How well do first-principles methods describe SrAgP (P63/mmc)?

Volume
- calculated, optB88-vdW: 23.7 Å³/atom
- calculated, r2SCAN+rVV10: 22.95 Å³/atom
- calculated, HSEsol: 22.59 Å³/atom
- calculated, HSE06: 23.41 Å³/atom
- calculated, PET-OMAD-S (machine-learned potential): 22.51 Å³/atom
- calculated, PBEsol: 22.51 Å³/atom
- calculated, AFQMC on the volume (with the RPA's size correction): 23.01 Å³/atom
- calculated, r2SCAN: 23.32 Å³/atom
- calculated, LDA: 21.83 Å³/atom
- calculated, PBE: 23.71 Å³/atom
- calculated, PBEsol+D3(BJ): 21.42 Å³/atom
- calculated, r2SCAN+D3(BJ): 22.87 Å³/atom
- calculated, SCAN+rVV10: 22.94 Å³/atom
- calculated, PET-OMAD-S+D3(BJ) (machine-learned potential): 21.37 Å³/atom
- experiment: 23.09 Å³/atom (diffraction)

Lattice constant a
- calculated, PBEsol: 4.353 Å
- calculated, r2SCAN: 4.407 Å
- calculated, HSE06: 4.417 Å
- experiment: 4.409 Å (X-ray diffraction)

Lattice constant c
- calculated, r2SCAN: 8.317 Å
- calculated, PBEsol: 8.242 Å
- calculated, HSE06: 8.315 Å
- experiment: 8.23 Å (diffraction)